Task: estimate the MACE-MPA-0 (machine-learned potential) result for cubic K2ReBr6 (Fm-3m) (-1% biaxial strain in the (111) plane) (remark: not the ground state).
Answer: volume 33.8 A^3/atom
Experimentally, unstrained K2ReBr6 (Fm-3m) has a volume of 31.65 Å³/atom (diffraction).

Q: What does DFT (LDA) give for AlZnScO₄ (R3m) (remark: doubtful)?
A: The hole effective mass mh* harmonically averaged over directions is 1.711 m_0.

Q: What does MACE-MPA-0 (machine-learned potential) give for Hf2TiSiO8 (I-4m2)?
A: The heat of formation is -3.36 eV/atom.

Task: estimate the DFT-PBEsol result for hexagonal WSi₂ (P6₂22) (biaxially strained by +2% in the (112̄0) plane) (remark: without LO-TO splitting).
Answer: maximum zone-center phonon frequency (no LO-TO splitting) 407 cm^-1
In the lab, WSi2 (I4/mmm) shows a highest zone-centre phonon of 450 cm⁻¹ (film, Raman scattering).

Task: estimate the DFT-r2SCAN result for L10 NiFe (P4/mmm) (biaxially strained by +2% in the (001) plane).
Answer: net magnetic moment μ 1.76 μB per atom
Experimentally, unstrained Fe0.5Ni0.5 (alloy, Fm-3m) has a saturation moment per atom of 1.65 μB (magnetisation).

Task: estimate the PW91 result for HfMoO5 (Pm) (+0.75% biaxial strain in the (001) plane) (remark: doubtful).
Answer: electron band mass 0.86 m_0

Q: What does RPBE give for a two-dimensional (2D) nanosheet of Bi₄Se₃S₃ (remark: doubtful)?
A: The CBM depth below vacuum is 3.83 eV.

Q: What does DFT-PBEsol give for AuDyGe (P6₃mc)?
A: The volume is 20.4 A^3/atom.
When it is measured, the volume is 20.46 Å³/atom (diffraction).

Q: What does DFT-PBE give for Hg4SeTe3 (P3m1) (on the lattice of Cd4SeTe3)?
A: The mean nearest-neighbour (NN) spacing is 2.799 Å and the average distance from the Hg site to its 4 nearest neighbors is 2.824 Å.

Task: estimate the DFT-r2SCAN result for BaSi₆N₈ (Imm2) (biaxially strained by +0.5% in the (100) plane).
Answer: a-axis lattice constant 7.911 Å, lattice parameter b 9.400 Å, cell length c 4.864 Å, mass per unit volume 3.837 g/cm³, mean nearest-neighbour (NN) spacing 1.787 Å and shortest Si–neighbor distance in the first coordination shell 1.669 Å
Measurements on BaSi6N8 (Imm2) find a = 7.932, b = 9.344, c = 4.836 Å (powder X-ray diffraction, on the paper's own axes).

Task: estimate the DFT (LDA) result for AgCl (P6₃mc).
Answer: volume 23.9 A^3/atom
Experimentally, AgCl (Fm-3m) has a volume of 21.33 Å³/atom (diffraction).

Task: estimate the DFT-PBEsol result for In₅C₃N (P6₃mc).
Answer: volume 16.5 A^3/atom